[PBEsol] orthorhombic PbSrHfTiO6 (Pmm2, #25), Ni-on-Hf substitution, substituted fraction x = 1/4: a = 5.596 Å, lattice constant b = 5.639 Å, length of lattice vector c = 4.006 Å, ⟨d⟩ from the doped site to its 6 NNs = 1.898 Å, ΔV_atom/V_atom = -3.892 %
[PBE] tetragonal Hf3ZrO8 (I-42m, #121), Si-on-Hf substitution (site 2 of 2), substituted fraction x = 1/12: a = 5.072 Å, length of lattice vector c = 10.43 Å, ⟨d⟩ from the doped site to its 4 NNs = 1.698 Å, ΔV_atom/V_atom = -1.072 %
[PBEsol] orthorhombic GeSi3 (Fmm2, #42): a = 3.884 Å, lattice constant b = 9.452 Å, length of lattice vector c = 9.566 Å, crystallographic density Dx = 2.967 g/cm³, avg. NN distance rNN = 2.365 Å, d_min (non-H atoms only) = 2.350 Å
[PBEsol] Zr4CN3 (C2/m): a = 10.74 Å, lattice constant b = 3.241 Å, length of lattice vector c = 5.612 Å, crystallographic density Dx = 7.230 g/cm³, avg. NN distance rNN = 2.282 Å, β angle of the conventional unit cell = 99.97 deg
[PBEsol] orthorhombic MgZnO2 (Pmn2_1, #31), +2% biaxial strain in the (001) plane (hexagonal {0001}): a = 3.334 Å, lattice constant b = 5.719 Å, length of lattice vector c = 5.047 Å
[PBEsol] Al5PAs4 (I-4m2), Pb substituting for Al (site 3 of 3), 1 in 25: a = 4.007 Å, length of lattice vector c = 28.35 Å, ⟨d⟩ from the doped site to its 4 NNs = 2.748 Å, ΔV_atom/V_atom = 1.590 %
[PBE] N-melilite (Y2Si3N4O3), Al-on-Si substitution (next to 4 N), substituted fraction x = 1/12: a = 7.676 Å, length of lattice vector c = 4.959 Å, ⟨d⟩ from the doped site to its 4 NNs = 1.868 Å, ΔV_atom/V_atom = 1.274 %
[PBE] trigonal SiGe11 (P3m1, #156), Ga-on-Si substitution, substituted fraction x = 1/4: a = 4.040 Å, length of lattice vector c = 19.99 Å, ⟨d⟩ from the doped site to its 4 NNs = 2.464 Å, ΔV_atom/V_atom = -0.207 %
[PBEsol] monoclinic Pd2Co3 (C2/m, #12): a = 4.523 Å, lattice constant b = 2.608 Å, length of lattice vector c = 10.54 Å, crystallographic density Dx = 10.52 g/cm³, avg. NN distance rNN = 2.518 Å, average distance d_avg from Pd to the 12 nearest atoms = 2.614 Å
[r2SCAN] monoclinic W2AlGaB2 (C2, #5), Ge-on-Al substitution, substituted fraction x = 1/5: a = 3.218 Å, lattice constant b = 13.76 Å, length of lattice vector c = 3.132 Å, mean distance between the dopant and the closest atom = 2.353 Å, ΔV_atom/V_atom = 0.217 %
[PBEsol] rhombohedral HfSn3Se8 (R-3m, #166): a = 7.659 Å, length of lattice vector c = 18.48 Å
[PBEsol] tetragonal Ba2SrTi3O9 (P4mm, #99): a = 3.940 Å, length of lattice vector c = 12.01 Å
[PBE] Sn3Si3Ge10 (Imm2), As substituting for Sn (next to 2 Ge and 2 Si), 1 in 6: a = 8.326 Å, lattice constant b = 8.312 Å, length of lattice vector c = 11.65 Å, ⟨d⟩ from the doped site to its 4 NNs = 2.568 Å, ΔV_atom/V_atom = -0.782 %
[PBE] trigonal In2PAs (P3m1, #156), Sn-on-In substitution (next to 3 As and 1 P), substituted fraction x = 1/18: a = 4.303 Å, length of lattice vector c = 6.992 Å, ⟨d⟩ from the doped site to its 4 NNs = 2.653 Å, ΔV_atom/V_atom = 0.605 %
[PBEsol] rhombohedral Cd2NF (R-3m, #166): a = 3.440 Å, length of lattice vector c = 16.53 Å, crystallographic density Dx = 7.582 g/cm³, avg. NN distance rNN = 2.363 Å, shortest nearest-neighbor distance = 2.303 Å
[PBE] tetragonal sodium lanthanum oxide (I4_1/amd, #141): a = 4.817 Å, length of lattice vector c = 11.54 Å; vs lab value: a = 4.8, c = 11.29 Å (α-LiFeO2 type)
[PBE+D3(BJ)] trigonal In2Ga2TeSe3 (P3m1, #156): a = 3.960 Å, length of lattice vector c = 16.74 Å, crystallographic density Dx = 5.359 g/cm³, avg. NN distance rNN = 2.604 Å, average distance d_avg from Te to the 3 nearest atoms = 2.796 Å
[PBEsol] rhombohedral RbBiF4 (R-3m, #166): a = 4.160 Å, length of lattice vector c = 21.81 Å, crystallographic density Dx = 5.644 g/cm³, avg. NN distance rNN = 2.394 Å, average distance d_avg from Rb to the 6 nearest atoms = 2.782 Å; vs lab value: RbBiF4 (Fm-3m): density = 6.3 g/cm³
[PBEsol] Cd10SSe9 (P1): a = 4.287 Å, lattice constant b = 7.413 Å, length of lattice vector c = 17.65 Å
[PBEsol] SrB4S7 (Pmn21), As substituting for S (site 4 of 4), 3.57% As: a = 13.11 Å, lattice constant b = 5.468 Å, length of lattice vector c = 5.263 Å, ⟨d⟩ from the doped site to its 2 NNs = 2.080 Å, ΔV_atom/V_atom = 0.586 %
[PBE] orthorhombic titanium monosilicide (Cmmm, #65), Nb-on-Ti substitution, substituted fraction x = 1/16: a = 3.629 Å, lattice constant b = 4.253 Å, length of lattice vector c = 3.809 Å, ⟨d⟩ from the doped site to its 12 NNs = 2.786 Å, ΔV_atom/V_atom = 0.556 %
[PBEsol] orthorhombic TaW (Cmmm, #65), Fe-on-W substitution, 12.5% Fe substitution: a = 3.188 Å, lattice constant b = 4.550 Å, length of lattice vector c = 4.473 Å, ⟨d⟩ from the doped site to its 8 NNs = 2.744 Å, ΔV_atom/V_atom = -1.827 %
[r2SCAN] rhombohedral HfSiC2 (R3m, #160), Al-on-Si substitution, substituted fraction x = 1/7: a = 3.321 Å, length of lattice vector c = 16.62 Å, ⟨d⟩ from the doped site to its 4 NNs = 2.108 Å, ΔV_atom/V_atom = 0.987 %
[PBE] rhombohedral Li16Nb2N8O (R-3, #148), Na-on-Li substitution (next to 5 Li and 4 N), substituted fraction x = 1/16: a = 6.009 Å, length of lattice vector c = 25.82 Å, ⟨d⟩ from the doped site to its 9 NNs = 2.463 Å, ΔV_atom/V_atom = 4.099 %
[r2SCAN] orthorhombic disodium selenate (Fddd, #70): a = 6.085 Å, lattice constant b = 10.07 Å, length of lattice vector c = 12.54 Å, crystallographic density Dx = 3.267 g/cm³, avg. NN distance rNN = 1.845 Å, shortest nearest-neighbor distance = 1.656 Å; vs lab value: a = 6.099, b = 10.163, c = 12.59 Å (diffraction, on the paper's own axes), density = 3.2 g/cm³
[rev-vdW-DF2] trigonal TaWS3Te (P3m1, #156), Cr-on-W substitution, substituted fraction x = 1/4 (remark: doubtful): a = 3.328 Å, length of lattice vector c = 12.53 Å, ⟨d⟩ from the doped site to its 6 NNs = 2.504 Å, ΔV_atom/V_atom = -1.016 %
[PBE+D3(BJ)] orthorhombic NbWMo2S8 (Pmm2, #25): a = 3.189 Å, lattice constant b = 11.95 Å, length of lattice vector c = 5.530 Å
[LDA] orthorhombic ScInN2 (Pmmn, #59): a = 3.215 Å, lattice constant b = 4.523 Å, length of lattice vector c = 6.341 Å, crystallographic density Dx = 6.763 g/cm³, avg. NN distance rNN = 2.218 Å, average distance d_avg from In to the 6 nearest atoms = 2.289 Å
[PBEsol] TiTaSi4 (P2/c): a = 4.765 Å, lattice constant b = 8.574 Å, length of lattice vector c = 4.766 Å, crystallographic density Dx = 6.699 g/cm³, avg. NN distance rNN = 2.525 Å, β angle of the conventional unit cell = 119.7 deg
[LDA] orthorhombic ZrSnS4 (Imma, #74), P-on-S substitution (next to 1 Sn and 2 Zr), substituted fraction x = 1/16: a = 7.097 Å, lattice constant b = 7.040 Å, length of lattice vector c = 10.58 Å, ⟨d⟩ from the doped site to its 3 NNs = 2.662 Å, ΔV_atom/V_atom = -0.810 %
[LDA] trigonal MgCdTe2 (P3m1, #156): a = 4.528 Å, length of lattice vector c = 7.394 Å
[PBEsol] monoclinic BaSeTe (Cc, #9), Cl-on-Te substitution, 25% Cl substitution: a = 9.923 Å, lattice constant b = 5.032 Å, length of lattice vector c = 9.681 Å, mean distance between the dopant and the closest atom = 2.784 Å, ΔV_atom/V_atom = -3.753 %